First-principles data

[DFT (PBE)] HgMgSe2 in P3m1: volume = 28.8 Å³ per atom
[SevenNet-0 (machine-learned potential)] RuNi in R-3m, +1% biaxial strain in the (0001) plane: volume = 12.7 Å³ per atom
[MACE-MPA-0 (machine-learned potential)] CdAl2SnO6 in P-6m2: volume = 12.8 Å³ per atom
[AM05] In3Al2Sb5 in I-4m2: volume = 32.8 Å³ per atom
[DFT (PBEsol)] rubidium hexafluorostannate in Fm-3m: volume = 18.9 Å³ per atom
[PET-OMAD-S+D3(BJ) (machine-learned potential)] ZrCuKS3 in Cmcm: volume = 19.5 Å³ per atom
[DFT (PBE)] rutile (titania), biaxially strained by +0.75% in the (100) plane: volume = 10.7 Å³ per atom [measured: unstrained TiO2 (P42/mnm): volume 10.38 Å³/atom (diffraction)]
[MACE-MPA-0 (machine-learned potential)] Al4Cu3Ti7 in P4mm: volume = 15.4 Å³ per atom